Calculated properties

compound  symmetry  system  method  remark  result  observed
Pb5CdS6  C2/m  (010) surface, 6.2 Å film  DFT-LDA  doubtful: it includes the strain energy of another functional's geometry  surface energy σ 0.72 J m-2  -
KMnO₄ (001) surface  Pnma  3.7 Å thin film  LDA+U  -  ionization potential (IP) 7.55 eV  -
Ru₃CuAl₂ (101̄0) surface  P3̄m1  14.5 Å thin film  HSE06 hybrid DFT  -  density of states within about 0.2 eV of the Fermi energy 0.605 states/eV per atom  -
Zr5TiN  Cm  -  r2SCAN meta-GGA  -  calculated density 6.193 g/cc; avg. NN distance r_NN 2.207 Å; a-axis lattice constant 5.511 Å; unit-cell edge length b 9.864 Å; c-axis lattice parameter 5.111 Å; cell angle beta (conventional cell) 90.88 deg  -
CoRhAs2  P21/m  (010) surface, 5.3 Å film  r²SCAN+rVV10  doubtful: it includes the strain energy of another functional's geometry  surface energy σ 1.56 J m-2  -
Cu₂MoSe₄  P4̄2m  -  rev-vdW-DF2  -  ΔE_f -0.30 eV per atom  -
Hf₃Te (110) surface  I4̄  7.9 Å thin film  DFT (PBEsol)  -  surface energy σ 1.27 J m-2  -
Ti₅Co₇  P3̄m1  -  r2SCAN meta-GGA  doubtful  incompressibility 156 GPa  -
La2AsBi  C2/m  -  SevenNet-l3i5 (machine-learned potential)  -  volume per atom 33.4 Å^3/atom  -
Hf2IrSi2  P4/mbm  (100) surface, 6.2 Å film  r2SCAN meta-GGA  -  surface energy σ 2.22 J m-2  -
LiInF3  -  (001) film, about 13 Å thick (on the ordered crystal's own axes)  HISS+SOC  -  work function Φ 5.50 eV  -
Ru₂IrSi₃ (101) surface  P4/mmm  8.4 Å thin film  DFT (PBEsol)  -  density of states within about 0.2 eV of the Fermi energy 0.450 states/eV per atom  -
4Hb-TaS₂  -  Zn replacing Ta (ZnTa) (site 2 of 2), sublattice concentration 1/12  HSE06+D3(BJ)  -  density of states within about 0.4 eV of the Fermi energy 0.367 states/eV per atom  -
Tl3FeCl5  Fmmm  Mn substituting for Tl (9-fold site), 1 in 12  DFT (PBEsol)  -  total spin magnetic moment of the cell 20 μ_B; maximum local spin moment 4.190 μ_B  -
Hf₄NiSi  P4/mcc  Cu replacing Ni (CuNi), sublattice concentration 1/4  HSE06 hybrid DFT  doubtful: it includes the strain energy of another functional's geometry  substitutional energy 0.86 eV  -
stannite Cu₂HgGeS₄  -  Ag replacing Hg (AgHg), sublattice concentration 1/4  r2SCAN meta-GGA  -  theoretical largest energy gap near the Fermi level 0.444 eV; theoretical electronic gap between occupied and empty levels 0.000 eV  undoped Cu2HgGeS4 (high-temperature orthorhombic, Pmn21): band gap = 1.6 eV
PdPtGe  P6₃mc  -  PET-OMAD-S (machine-learned potential)  -  ΔE_f -0.49 eV per atom  -
In₂Ga₂SSe₃  P3m1  -  r²SCAN+D3(BJ)  doubtful: it includes the strain energy of another functional's geometry  ΔE_f -0.65 eV per atom  -
Nb₅Ge  Cmmm  neutral missing Ge atom (VGe), 24-atom supercell, Ge-rich conditions  r²SCAN+SOC  doubtful: it includes the strain energy of another functional's geometry  E_f 3.48 eV  -
CaOCl  -  neutral missing Cl atom (VCl) in a sheet, relative to the pure elements, supercell of 24 atoms  SevenNet-l3i5+D3(BJ) (machine-learned potential)  -  E_f 2.98 eV  -
gamma-H₄NBr  P4/nmm  -  vdW-DF2  -  elastic stiffness c44 7.43 GPa; Poisson's ratio from the Hill-averaged bulk and shear moduli 0.268  -
Sc4PAsBiSb  Imma  -  r2SCAN meta-GGA  -  calculated density 5.590 g/cc; avg. NN distance r_NN 2.772 Å; a-axis lattice constant 7.970 Å; unit-cell edge length b 11.36 Å; c-axis lattice parameter 8.095 Å; mean interatomic distance between bismuth and its 6 nearest neighbouring atoms 2.977 Å  -
MoPt2  Immm  -  DFT-LDA  -  volume per atom 14.6 Å^3/atom  volume = 15.06 Å³/atom (diffraction)
Ti₂BiSb  P2₁  -  r2SCAN meta-GGA  -  volume per atom 20.6 Å^3/atom  -
Sr2FeNbO6  P21/c  (010) surface, 5.6 Å film  DFT (PBEsol)  not the ground state  maximum local spin moment 3.554 μ_B  -
MgZnNa₄Si₂Se₈  Amm2  -  r2SCAN meta-GGA  -  ΔE_f -0.97 eV per atom  -
beta-TaNO  P2₁/c  Lu replacing Ta (LuTa), 12.5% Lu-doped  r2SCAN meta-GGA  -  a-axis lattice constant 5.058 Å; unit-cell edge length b 5.107 Å; c-axis lattice parameter 5.163 Å; average of the 7 shortest interatomic distances from the doping site 2.258 Å; relative variation of the volume per atom 2.942 %  -
SnGe6Si  I-4  As substituting for Ge (site 2 of 3), 1 in 24  HSE06 hybrid DFT  -  theoretical largest energy gap near the Fermi level 0.339 eV; theoretical electronic gap between occupied and empty levels 0.000 eV  -
ZrTi₄Co  P4/mmm  -  DFT (PBEsol)  -  a-axis lattice constant 2.950 Å; c-axis lattice parameter 11.13 Å  -
Sc₃Ru₂Cu  P4/mmm  -  HSE06 hybrid DFT  doubtful: it includes the strain energy of another functional's geometry  ΔE_f -0.65 eV per atom  -
FeSeS (001) surface  P2₁3  5.5 Å thin film  HSE12  -  ionization potential (IP) 6.35 eV  -
HfSnPt₂Se₈  P2/m  Rh replacing Pt (RhPt) (site 2 of 2), sublattice concentration 1/4  r²SCAN+rVV10  -  a-axis lattice constant 6.372 Å; unit-cell edge length b 3.779 Å; c-axis lattice parameter 11.55 Å; average of the 6 shortest interatomic distances from the doping site 2.537 Å; relative variation of the volume per atom -2.299 %  -